Computed values

formula & space group & theory & result & experimental value \\
\hline
bismuth telluride & #166 & GFN1-xTB (tight binding) & elastic constant C44 39.98 GPa; Poisson's ratio (Hill average) 0.362 & C44 = 25 GPa (Brillouin scattering near the c axis) \\
InAl$_2$BAs$_4$ & #160 & PET-MAD-S 1.6 (machine-learned potential) & elastic constant C44 34.23 GPa & - \\